Simulation summary

- Ti2FeIr2CuGa2 (P-4m2), -0.5% biaxial strain in the (001) plane: PBEsol net spin moment 0.11 μB per atom
- B2 NiMn, -1% uniaxial strain along [001]: v2-sregTM net spin moment 2.23 μB per atom
- orthorhombic Co$_2$Ag$_3$Ir$_3$ (Amm2): HSE03 net spin moment 0.94 μB per atom
- tetragonal Mn$_2$Ga$_5$ (P4/mbm), +3.6% biaxial strain in the (110) plane: PBEsol net spin moment 0.63 μB per atom [measured: unstrained Mn2Ga5 (P4/mbm): saturation moment per atom 0.3871 μB (magnetisation measurement)]